Simulation summary

compound	space group	system	functional	remark	result	measured
ordered Ta0.5Nb0.5C	P-6m2, No. 187	-	vdW-DF-C09	-	density of states within about 0.2 eV of the Fermi level 0.818 states/eV per atom; mean Fermi velocity 3.564 10⁵ m/s	-
NaTaN2	R-3m, No. 166	-	SCAN	-	mean electron effective mass 0.61 electron masses	-
KSnP	P63mc, No. 186	in the unit cell of KSnAs	HSE06 hybrid DFT	-	computed smallest direct gap 1.044 eV	-
ordered Mg0.5Zn0.5O	P4/mmm, No. 123	(110) biaxial strain, ε_∥ = +2.4%, ε_⊥ = 0	r2SCAN meta-GGA	-	energy relative to the unstrained cell 12.67 meV/atom; mean in-plane stress, positive in tension 8.435 GPa	-
TiTaN2	P-3m1, No. 164	-	DFT (PBEsol)	-	formation energy -1.37 eV per atom	-
Mg2AgRh	Fm-3m, No. 225	-	PET-OMAD-S (machine-learned potential)	-	volume 15.9 Å³ per atom	-
CdAs2O6	P-31m, No. 162	under an applied pressure of 1.5 GPa	HSE06 hybrid DFT	-	computed band gap 3.86 eV	-
rocksalt MgO	-	-	DFT-LDA	-	computed smallest direct gap 5.025 eV	band gap 7.6 eV
hcp Cd	-	-	DFT (PBE)	-	density of states within about 0.2 eV of the Fermi level 0.339 states/eV per atom; mean Fermi velocity 11.35 10⁵ m/s	-
B2AsSb	R3m, No. 160	under an applied pressure of 8 GPa	WC	-	hole mass (harmonic mean over directions) 0.229 m_e	-
fluorite-type PtGa2	Fm-3m	on the lattice of AuGa2	DFT (PBE)	-	density of states within about 0.2 eV of the Fermi level 0.469 states/eV per atom; mean Fermi velocity 8.497 10⁵ m/s	-
rock-salt HfN	Fm-3m	-	AM05	-	density of states within about 0.2 eV of the Fermi level 0.293 states/eV per atom; mean Fermi velocity 11.28 10⁵ m/s; Drude plasma energy (mean over directions) 9.452 eV; resistivity times mean free path, ρλ (mean over directions) 6.504 10⁻¹⁶ Ω m²	HfN (Fm-3m): plasma energy 7.3 eV (film, 295 K, Drude-Lorentz fit to published optical spectra)
ZnS	P63/mmc, No. 194	-	DFT (PBEsol)	-	density 5.061 g/cm³; mean distance to the nearest neighbour 2.519 Å; lattice constant a 3.563 Å; lattice constant c 5.816 Å; shortest distance from Zn to another atom 2.519 Å	ZnS (phase not stated): density 4.102 g/cm³
MgAl2Se4	Fd-3m, No. 227	-	DFT (PBEsol)	-	density 4.234 g/cm³; mean distance to the nearest neighbour 2.547 Å; lattice constant a 10.73 Å; mean distance from the Se site to its 4 nearest neighbours 2.559 Å	-
Mo2IrCu	P4mm, No. 99	-	r2SCAN meta-GGA	-	density 12.92 g/cm³; mean distance to the nearest neighbour 2.632 Å; lattice constant a 3.195 Å; lattice constant c 5.636 Å; mean distance from the Ir site to its 14 nearest neighbours 2.838 Å	-
SnGeSi4	I-4m2, No. 119	-	DFT-LDA	-	elastic constant C33 138.2 GPa; elastic constant C44 66.09 GPa; Poisson's ratio (Hill average) 0.223; Vickers hardness (empirical estimate) 8.369 GPa; longitudinal speed of sound in a polycrystal 6.361 km/s; transverse speed of sound in a polycrystal 3.797 km/s	-
rocksalt SrSe	Fm-3m, No. 225	+2.25% [001]/[110] shear strain	DFT (PBEsol)	-	bulk modulus 46 GPa	unstrained SrSe (Fm-3m): bulk modulus 45.2 GPa (powder)
InAuPdSn	P3m1, No. 156	-	DFT (PBEsol)	-	formation energy -0.37 eV per atom	-
scheelite-type BaMoO4	I41/a	at 6 GPa	DFT (PBEsol)	doubtful	mean electron effective mass 1.78 electron masses	-
rock-salt CaS	Fm-3m	at 4 GPa	DFT (PBEsol)	without LO-TO splitting	highest zone-center phonon frequency 259 cm⁻¹	CaS (Fm-3m) at ambient pressure: highest zone-centre phonon 232 cm⁻¹ (infrared spectroscopy)
CoCuAl2	Fm-3m, No. 225	-	EAM (force field)	-	longitudinal speed of sound in a polycrystal 4.444 km/s; transverse speed of sound in a polycrystal 1.964 km/s; elastic Debye temperature 278.4 K	-
VFeP	F-43m, No. 216	-	PET-OMat-S (machine-learned potential)	-	shear modulus (Hill average) 121.4 GPa; Young's modulus (Hill average) 304.2 GPa; elastic constant C11 357.4 GPa; elastic constant C12 129.4 GPa; elastic constant C44 126.6 GPa; Poisson's ratio (Hill average) 0.253	-
MgAl2O4 spinel	Fd-3m, No. 227	biaxially strained by -3% in the (001) plane	rigid-ion Morse (force field)	-	energy relative to the unstrained cell 11.95 meV/atom; mean in-plane stress, positive in tension -7.109 GPa	-
ordered Cs0.25K0.75I	Pm-3m, No. 221	-	DFT (PBE)	-	longitudinal speed of sound in a polycrystal 2.308 km/s; transverse speed of sound in a polycrystal 1.272 km/s; elastic Debye temperature 114.1 K	-